Calculated properties

1. W₂SSeTe₂ (space group P3m1, No. 156), +3% (0001) biaxial strain: HSE06@PBE calculated band gap 0.55 eV
2. YScF₆ (space group P3̄m1, No. 164): GGA-PBE (remark: doubtful) electron effective mass 6.29 electron masses
3. Mn₅Si₃ (space group P6₃/mcm, No. 193): GGA-PBEsol density of states within about 0.4 eV of the Fermi level 1.172 states/eV per atom
4. In (space group P6/mmm): TPSS density of states within about 0.4 eV of the Fermi level 0.545 states/eV per atom
5. HfSeS (space group P3m1, No. 156): r2SCAN+D3(BJ) electron effective mass 0.58 electron masses
6. MgGeN₂ (space group P3m1, No. 156): TPSS (remark: doubtful: the gap is so narrow that the bands may be inverted) hole mass (harmonic mean over directions) 0.333 m_e
7. YIn₂AlO₆ (space group R3, No. 146): B3LYP calculated smallest direct gap 4.754 eV
8. Sr2AlSbO6 (space group Fm-3m), at 10 GPa: GGA-PBE electron effective mass 0.32 electron masses
9. VMoN2 (space group P4/mmm), at 3 GPa: revTPSS (remark: doubtful) mean Fermi velocity 3.887 10⁵ m/s, largest spin moment on one atom 0.859 μB
10. Li₈HfO₆ (space group R3̄, No. 148): GGA-PBE (remark: without LO-TO splitting) highest zone-center phonon 662 cm⁻¹
11. tetragonal BaTiO₃ (space group P4mm, No. 99), +3% (110) biaxial strain: GGA-PBE volume 14.1 Å³ per atom; vs experiment: unstrained BaTiO3 (P4mm): volume 12.86 Å³/atom (diffraction)
12. MnFePtNi₅ (space group Amm2, No. 38): LDA calculated band gap 0.00 eV
13. In₂GaAl₂P₅ (space group Cm, No. 8), -3% (001) biaxial strain: AM05 hole mass (harmonic mean over directions) 0.254 m_e
14. In₂AsSb (space group P4̄m2, No. 115): GGA-PBE bulk modulus 42 GPa
15. AlPO₄ tridymite (space group P6₃mc, No. 186), -2.4% (0001) biaxial strain: PBE+D4 hole mass (harmonic mean over directions) 1.564 m_e, energy relative to the unstrained cell 13.00 meV/atom, mean in-plane stress, positive in tension -4.865 GPa
16. Ti8Si5Ge3 (space group C2/m), -3% biaxial strain in the (100) plane: RPBE calculated band gap 0.00 eV